DFT results

Within r2SCAN+D3(BJ), orthorhombic copper metasilicate (Pmma, No. 51) (remark: not the ground state) is found to have a cell volume per atom of 11 Å³ per atom. In the lab, CuSiO3 (R-3) shows a volume of 15.50 Å³/atom (diffraction).
Within DFT (PBEsol), Ga4NP2As (R3m) (at 6 GPa) is found to have a cell volume per atom of 17 Å³ per atom.
Within DFT (r2SCAN), cubic cobalt distannide (Fm-3m, No. 225) ((001) in-plane biaxial strain of -0.5%) is found to have a cell volume per atom of 19 Å³ per atom. Measurements on unstrained CoSn2 (I4/mcm) find a volume of 18.42 Å³/atom (diffraction).
Within PBEsol+D3(BJ), aluminum nitride (uniaxial strain ε = -1% along [0001]) is found to have a cell volume per atom of 10 Å³ per atom. In the lab, unstrained AlN (P63mc) shows a volume of 10.43 Å³/atom (diffraction).
Within hybrid DFT (HSE06), monoclinic ordered Ge<sub>0.125</sub>Si<sub>0.875</sub> (Cm, No. 8) is found to have a cell volume per atom of 20 Å³ per atom.
Within DFT (r2SCAN), orthorhombic Ga<sub>3</sub>NP<sub>2</sub> (Imm2, No. 44) is found to have a cell volume per atom of 17 Å³ per atom.
rhombohedral ordered ScSe<sub>0.5</sub>S<sub>0.5</sub> (R3m, No. 160) was studied in hybrid DFT (HSE06), where its cell volume per atom equals 19 Å³ per atom.
tetragonal Ba<sub>2</sub>CaO<sub>5</sub>Si (P-42m, No. 111) was studied in rigid-ion Morse (force field), where its cell volume per atom equals 17 Å³ per atom.
Within optB88-vdW, rhombohedral ordered In<sub>0.6</sub>Al<sub>0.4</sub>P<sub>0.8</sub>Sb<sub>0.2</sub> (R3m, No. 160) is found to have a cell volume per atom of 26 Å³ per atom.
Within r2SCAN+D3(BJ), rhombohedral AlCNb<sub>2</sub> (R-3m, No. 166) ((0001) in-plane biaxial strain of +3%) is found to have a cell volume per atom of 15 Å³ per atom.
monoclinic GePbY (Pm, No. 6) was studied in MACE-MPA-0 (machine-learned potential), where its cell volume per atom equals 25 Å³ per atom.
cubic barium stannate was studied in DFT (PBEsol), where its cell volume per atom equals 14 Å³ per atom. When it is measured, the volume is 13.87 Å³/atom (diffraction).
monoclinic Ag<sub>2</sub>O<sub>4</sub>SiZn (Pc, No. 7) was studied in DFT (PBEsol), where its cell volume per atom equals 13 Å³ per atom. As measured, it has a volume of 12.98 Å³/atom (diffraction).
Within DFT (r2SCAN), cubic lithium astatide (F-43m, No. 216) is found to have a cell volume per atom of 36 Å³ per atom.
rhombohedral Ag<sub>3</sub>Bi<sub>6</sub>Ni<sub>2</sub>Pt (R-3, No. 148) ((0001) in-plane biaxial strain of -0.5%) was studied in hybrid DFT (HSE06), where its cell volume per atom equals 23 Å³ per atom.
Within DFT (PBEsol), rhombohedral ordered Ga<sub>0.4</sub>Al<sub>0.6</sub>As<sub>0.8</sub>P<sub>0.2</sub> (R3m, No. 160) is found to have a cell volume per atom of 22 Å³ per atom.
Within DFT (PBEsol), monoclinic NaSe<sub>3</sub>Tl (Cm, No. 8) is found to have a cell volume per atom of 26 Å³ per atom.
orthorhombic C<sub>4</sub>N<sub>6</sub> (Cmce, No. 64) (6 GPa) was studied in HSE06+D3(BJ), where its cell volume per atom equals 11 Å³ per atom. Experiment gives C4N6 (Cmce) at ambient pressure a volume of 14.21 Å³/atom (150 K, diffraction).
Cr10MnCu (C2/m) was studied in DFT (PBEsol), where its cell volume per atom equals 11 Å³ per atom.
rhombohedral CGe<sub>2</sub>Sn (R3m, No. 160) was studied in r2SCAN+SOC, where its cell volume per atom equals 19 Å³ per atom.
rhombohedral Al<sub>3</sub>BP<sub>4</sub> (R3m, No. 160) was studied in GFN1-xTB (tight binding), where its cell volume per atom equals 19 Å³ per atom.
CdPbSnSe2Te (Imm2) was studied in DFT (LDA), where its cell volume per atom equals 27 Å³ per atom.
inverse spinel cadmium stannate (Imma, No. 74) was studied in DFT (PBEsol), where its cell volume per atom equals 14 Å³ per atom. When Cd2SnO4 (Pbam) is measured, the volume is 12.51 Å³/atom (diffraction).
Within SCAN+rVV10, hexagonal calcium hydride (initial symmetry P63/mmc) is found to have a cell volume per atom of 11 Å³ per atom. In experiments on CaH2 (Pnma), the volume is 12.23 Å³/atom (293 K, diffraction).